LiNbSe3 (R-3); vdW-DF-C09; calculated bandgap 0.5 eV
Sc4AgNi2Mg (R-3m); DFT (r2SCAN); average DOS within approximately ±0.2 eV of the Fermi level 0.764 states/eV per atom; Voigt–Reuss–Hill shear modulus 25.67 GPa; E_VRH 70.13 GPa; second-order elastic constant C11 125.5 GPa; second-order elastic constant C12 69.94 GPa; second-order elastic constant C13 69.06 GPa
CoPdSn2 (P-3m1); DFT-LDA; average DOS within approximately ±0.2 eV of the Fermi level 0.577 states/eV per atom; mean carrier speed at the Fermi energy 6.171 10⁵ m/s
corundum-type Mg4Ta2O9 (P-3c1), +3% biaxial strain in the (11-20) plane; DFT (PBEsol); unit cell dimension a 5.249 Å; c-axis lattice parameter 14.43 Å; ρ 5.973 g cm⁻³; ⟨dNN⟩ 1.973 Å; minimum first-shell distance around O 1.904 Å; longest O–neighbour distance in the first coordination sphere 2.261 Å; vs measured: unstrained Mg4Ta2O9 (P-3c1): a = 5.161, c = 14.043 Å
NaAg2AlF6 (Fm-3m), at 3 GPa; DFT (r2SCAN); CBM effective mass 0.49 m0
CsMg4PAs2 (P4/mmm); hybrid DFT (HSE06) (remark: doubtful); CBM effective mass 0.35 m0
monoclinic Bi2O3, biaxial ε∥ = +3%, (001) plane; DFT (PBEsol); calculated bandgap 2.1 eV; vs measured: unstrained Bi2O3 (α, monoclinic, P21/c): band gap = 2.8 eV
W3VS6Se2 (P3m1); HSEsol; magnetic moment per atom 0.1 μB per atom
BiTlF6 (Fm-3m), +2.4% strain along [001], no Poisson relaxation; DFT (r2SCAN); calculated direct gap Eg,dir 3.248 eV
Nb5Co (Cmmm); hybrid DFT (HSE06); calculated bandgap 0.0 eV
Co5RuAl6 (Cmmm); DFT (r2SCAN); formation energy from the elements -0.6 eV/atom
MgS2O7 (P-1); DFT (PBEsol); atomic volume 14 Å^3/atom
W3Co2Al3 (P-62m), in the Ti3Co2Al3 lattice; optB88-vdW; average DOS within approximately ±0.2 eV of the Fermi level 0.830 states/eV per atom
CaSbO3 (R-3), sheared by +3% between the [11-20] and [0001] axes; hybrid DFT (HSE06); calculated direct gap Eg,dir 3.050 eV; median photon energy of the optical transitions 7.964 eV; energy difference ΔE with respect to the unstrained lattice 2.284 meV per atom; shear stress τ 1.776 GPa
Mg4MnSTe4 (I-4); AM05; largest local spin magnetic moment μ_spin 4.228 Bohr magnetons
InAl3S4 (P63mc); PBEsol+D3(BJ); atomic volume 21 Å^3/atom
SnGe2SSe2 (P3m1); DFT (PBEsol); formation energy from the elements -0.3 eV/atom
ZnLuAlSe4 (I-4); DFT (r2SCAN); photon energy at which the absorption coefficient reaches 10 μm⁻¹ 3.604 eV; optical reflectivity at a wavelength of 589 nm 19.70 %; n at 589 nm 2.596; extinction coefficient at 589 nm 0.000; n at 193 nm 1.930; extinction coefficient at 193 nm 1.800
ScZn3AlO6 (R3m); DFT (r2SCAN); atomic volume 11 Å^3/atom
CuGa2SiO6 (P-6m2); DFT (PBEsol) (remark: doubtful: it includes the strain energy of another functional's geometry); formation energy from the elements -1.6 eV/atom
C14H12F12I2N2 (P-1), at 2 GPa; rVV10 (remark: without LO-TO splitting); highest optical phonon frequency at Γ 3070 cm^-1
TiAlBr6 (R-3); DFT (PBEsol); formation energy from the elements -1.2 eV/atom
Hf2Co6B (Fm-3m), biaxial ε∥ = +1.5%, (001) plane; PBEsol+DMFT; largest long-lived d-shell local moment in the paramagnetic state 0.268 Bohr magnetons; largest instantaneous d-shell magnetic moment 1.426 Bohr magnetons; quasiparticle mass renormalization 1.557
Ca2In3Cu2 (C2/m); PET-OMat-S (machine-learned potential); Voigt–Reuss–Hill shear modulus 21.17 GPa; E_VRH 55.42 GPa; VRH Poisson's ratio 0.309; aggregate compressional wave velocity VP 3.672 km/s; vt (polycrystal) 1.930 km/s; Debye temperature ΘD from the average sound velocity 225.8 K